Computed values

Crystal; Space group; System; Method; Result; experimental value
CaMn2P2; P-3m1; uniaxial strain ε = -0.75% along [0001]; SevenNet-l3i5 (machine-learned potential); frequency of the lowest Γ-point optical mode (negative values denote imaginary frequencies) 133.7 cm⁻¹; -
In3AlN3As; P3m1; -; GGA-PBEsol; frequency of the lowest Γ-point optical mode (negative values denote imaginary frequencies) 49.67 cm⁻¹; -
Y2ZnIn; Fm-3m; (110) plane strained biaxially by +1.5%; GGA-PBEsol; frequency of the lowest Γ-point optical mode (negative values denote imaginary frequencies) 96.32 cm⁻¹; -
Ba3Mg2Cu2Bi4; P-3m1; -; WC; frequency of the lowest Γ-point optical mode (negative values denote imaginary frequencies) 34.79 cm⁻¹; -
CrVO4-type GaPO4; -; -; GGA-PBEsol; "frequency of the lowest Γ-point optical mode (negative values denote imaginary frequencies) 110.3 cm⁻¹; average ε∞ 3.340; directionally averaged long-wavelength refractive index 1.827"; "GaPO4 (P3121): electronic permittivity = 2.57 (optical); GaPO4 (quartz type, P3121): refractive index = 1.603 (at 589 nm)"
Zn4SeSPo2; I-4; uniaxial strain ε = +3% along [110]; HSEsol; frequency of the lowest Γ-point optical mode (negative values denote imaginary frequencies) 53.28 cm⁻¹; -
ilmenite MgTiO3; -; -; GGA-PBEsol; "frequency of the lowest Γ-point optical mode (negative values denote imaginary frequencies) 223.5 cm⁻¹; mean phonon thermal conductivity κph at a temperature of 300 K 11.22 W m-1 K-1; basal-plane (⊥ c) lattice thermal conductivity at T = 300 K 11.59 W m-1 K-1; c-axis lattice thermal conductivity at 300 K 10.49 W m-1 K-1; average κL at 300 K (isotopically pure) 11.33 W m-1 K-1"; thermal conductivity = 7.53 W/(m K) (commercial dielectric ceramic grade), thermal conductivity = 6.7 W/(m K) (ceramic, 298 K, 1.7% porosity)
CaZnSi; P4/nmm; -; PET-OMAD-S (machine-learned potential); frequency of the lowest Γ-point optical mode (negative values denote imaginary frequencies) 115.0 cm⁻¹; -
WMo2S4Te2; Cm; -; rVV10; frequency of the lowest Γ-point optical mode (negative values denote imaginary frequencies) 84.41 cm⁻¹; -
Zn4Si; I-42m; on the lattice of Au4Si; GGA-PBEsol; frequency of the lowest Γ-point optical mode (negative values denote imaginary frequencies) -45.79 cm⁻¹; -
CaSrBiAsO6; R3; -; PET-MAD-S 1.6 (machine-learned potential); frequency of the lowest Γ-point optical mode (negative values denote imaginary frequencies) 100.0 cm⁻¹; -
FrRbAg2Te2; P-3m1; pressure: 3 GPa; GGA-PBEsol; frequency of the lowest Γ-point optical mode (negative values denote imaginary frequencies) 45.78 cm⁻¹; -
MgGeO3; P21/m; -; SevenNet-0+D3(BJ) (machine-learned potential); frequency of the lowest Γ-point optical mode (negative values denote imaginary frequencies) 82.34 cm⁻¹; -
Na3ClF2; P-3m1; -; PET-MAD-S 1.6 (machine-learned potential); frequency of the lowest Γ-point optical mode (negative values denote imaginary frequencies) 114.0 cm⁻¹; -
γ-FeSi2; -; (111) plane strained biaxially by -0.5%; HSE06 hybrid DFT; frequency of the lowest Γ-point optical mode (negative values denote imaginary frequencies) 280.1 cm⁻¹; -
MgLaAgP2; P3m1; on the lattice of MgLaAuP2; PET-OMAD-S (machine-learned potential); frequency of the lowest Γ-point optical mode (negative values denote imaginary frequencies) 94.75 cm⁻¹; -